DFT results

At the r2SCAN level, tetragonal PrFe4B4 (P4_2/n, #86) shows a shear modulus of 111 GPa and a Young's modulus of 269 GPa. According to r2SCAN, orthorhombic LaNi2GeH (Cmcm, #63) has a shear modulus of 50 GPa and a Young's modulus of 131 GPa. According to r2SCAN, rhombohedral Pd3Se8 (R-3, #148) has a shear modulus of 12 GPa and a Young's modulus of 35 GPa. At the r2SCAN level, cubic MnFe2Co (Fm-3m, #225) shows a shear modulus of 59 GPa and a Young's modulus of 157 GPa. At the r2SCAN level, CrAl3 (I4/mmm) shows a shear modulus of 90 GPa and a Young's modulus of 208 GPa. At the r2SCAN+U level, monoclinic SrV3O8 (C2/m, #12) shows a shear modulus of 36 GPa and a Young's modulus of 90 GPa. At the r2SCAN+rVV10 level, TmMgGa (P-62m) shows a shear modulus of 57.8 GPa and a Young's modulus of 136 GPa. At the r2SCAN level, trigonal Ni4Ta2O9 (P-3c1, #165) shows a shear modulus of 75 GPa and a Young's modulus of 200 GPa. At the r2SCAN level, triclinic Sc2Fe (P-1, #2) shows a shear modulus of 29 GPa and a Young's modulus of 76 GPa. At the r2SCAN level, hexagonal Hf2TiN3 (P6_3/mmc, #194) shows a shear modulus of 151.2 GPa and a Young's modulus of 382 GPa. According to r2SCAN, tetragonal TaNi9Sb2 (P4/mmm, #123) has a shear modulus of 84 GPa and a Young's modulus of 221 GPa. At the r2SCAN+rVV10 level, half-Heusler HfIrBi shows a shear modulus of 64 GPa and a Young's modulus of 169 GPa. According to r2SCAN+rVV10, phenakite (Be2SiO4) has a shear modulus of 103 GPa and a Young's modulus of 263 GPa. In experiments on Be2SiO4 (R-3), the shear modulus is 98.9 GPa (phenacite, single crystal, 298 K, isotropic average). According to r2SCAN, orthorhombic CaPtGa (Pnma, #62) (spin-unpolarized) has a shear modulus of 25.6 GPa and a Young's modulus of 70.2 GPa. According to r2SCAN, GaN has a shear modulus of 114 GPa and a Young's modulus of 287 GPa. When it is measured, the shear modulus is 118 GPa and the Young's modulus is 290 GPa. At the r2SCAN level, tetragonal Sc4HfN4 (I4/m, #87) shows a shear modulus of 127 GPa and a Young's modulus of 309 GPa. According to r2SCAN, C14 ZrFe2 has a shear modulus of 82 GPa and a Young's modulus of 205 GPa. Experiment gives ZrFe2 (C15 Laves, Fd-3m) a shear modulus of 75.6 GPa (polycrystal, corrected for porosity, ultrasonic pulse-echo). Experiment gives ZrFe2 (Fd-3m) a Young's modulus of 186 GPa (polycrystal, sound velocities). According to r2SCAN, RhB (P63/mmc) has a shear modulus of 114 GPa and a Young's modulus of 302 GPa. According to r2SCAN, tetragonal TiFeNi6 (P4/mmm, #123) has a shear modulus of 104 GPa and a Young's modulus of 268 GPa. At the r2SCAN level, B2 ScAl (Pm-3m, #221) shows a shear modulus of 46.9 GPa and a Young's modulus of 118 GPa. At the r2SCAN+rVV10 level, orthorhombic BaIr2In3 (Cmcm, #63) shows a shear modulus of 27 GPa and a Young's modulus of 74 GPa. According to r2SCAN, TiCoPt (P4/nmm) has a shear modulus of 57 GPa and a Young's modulus of 155 GPa. At the r2SCAN level, rhombohedral PbSiF6 (R-3, #148) shows a shear modulus of 12 GPa and a Young's modulus of 31 GPa. According to r2SCAN+rVV10, tetragonal Y2O2Te (I4/mmm, #139) has a shear modulus of 45 GPa and a Young's modulus of 116 GPa. According to r2SCAN, orthorhombic Sc3AsS2 (Immm, #71) has a shear modulus of 62.3 GPa and a Young's modulus of 155 GPa. At the r2SCAN+U level, orthorhombic NdFeO3 (Pnma, #62) shows a shear modulus of 86 GPa and a Young's modulus of 222 GPa. At the r2SCAN+rVV10 level, antiperovskite Ba3SnO shows a shear modulus of 29.1 GPa and a Young's modulus of 71 GPa. At the r2SCAN level, Ca2Pd4Ge3 (Cmce) shows a shear modulus of 30.5 GPa and a Young's modulus of 83 GPa. According to r2SCAN+rVV10, CaPdSb (Pnma) has a shear modulus of 36.3 GPa and a Young's modulus of 95 GPa. According to r2SCAN+rVV10, Ge4Te3S (Pc) has a shear modulus of 22 GPa and a Young's modulus of 53 GPa. According to r2SCAN, orthorhombic TiMoGe (Pnma, #62) has a shear modulus of 96 GPa and a Young's modulus of 247 GPa. At the r2SCAN level, monoclinic Li3FeSi2O7 (P2_1, #4) shows a shear modulus of 39 GPa and a Young's modulus of 95 GPa.